Simulation summary

compound & symmetry & functional & remark & volume [Å³ per atom] & expt. \\
\hline
SmBiO2Br2 & P4mm, no. 99 & CHGNet 0.3.0 (machine-learned potential) & doubtful: it relaxed to a cell whose proportions differ from the given one's by over 8% & 24.2 & - \\
GdGa3O6 & C2/m, no. 12 & MS1 & - & 12.6 & - \\
Sc4Co2Cu & R-3m, no. 166 & PBEsol & - & 16.8 & - \\
Sc2Mn3Zn4 & Fmmm & SevenNet-0 (machine-learned potential) & - & 15.1 & - \\
Sc3Mn2IrSn3 & Amm2, no. 38 & N12 & - & 18.6 & - \\
Ba4CoNi3Ga8 & Cm & PBEsol & - & 21.1 & - \\
ZnIn2Se4 (zinc indium selenide) & P-42m, no. 111 & vdW-DF & - & 30.2 & ZnIn2Se4 (I-4): volume 26.60 Å³/atom (diffraction) \\
Ta3NbMn2Ru6 & I4mm, no. 107 & MACE-MPA-0 (machine-learned potential) & - & 15.3 & - \\
CdZn2SSe2 & I-4m2 & HSE06 & - & 23.8 & - \\
KSrBr3 & Cmcm, no. 63 & HSE06 & - & 36.4 & - \\
FrAuI2Cl & I4/mmm, no. 139 & PET-MAD-S 1.6 (machine-learned potential) & - & 36.9 & - \\
AuCu3In & Imma, no. 74 & PBEsol & - & 14.4 & - \\
In2AlGa3Te5Se & Cm, no. 8 & rev-vdW-DF2 & - & 31.5 & - \\
NaCl-type lanthanum nitride & - & r²SCAN & - & 18.6 & volume 18.30 Å³/atom (diffraction) \\
TaTi5Fe2 & P-4m2, no. 115 & HSE06 & - & 14.9 & - \\
La3Au2Si4 & C2/m, no. 12 & PET-OMAD-S (machine-learned potential) & - & 22.0 & - \\
Br4I3Cl & Imm2, no. 44 & rev-vdW-DF2 & - & 34.1 & - \\
La6SbTe3S2 & C2/m & PBEsol & - & 29.9 & - \\
Sc6Sb5Se & C2/m, no. 12 & r²SCAN & - & 24.6 & - \\
Mg6SSe5 & P31m, no. 157 & PBEsol+D3(BJ) & - & 25.3 & - \\
Pd3Au3Cu2 & Immm, no. 71 & r²SCAN & - & 15.0 & - \\
Ni5AgAu2In16 & I222, no. 23 & PBEsol & - & 19.3 & - \\
Rh (rhodium) & - & CHGNet 0.3.0 (machine-learned potential) & - & 14.2 & volume 13.75 Å³/atom (diffraction) \\
Cu4As & I4/m, no. 87 & PBEsol & - & 12.3 & - \\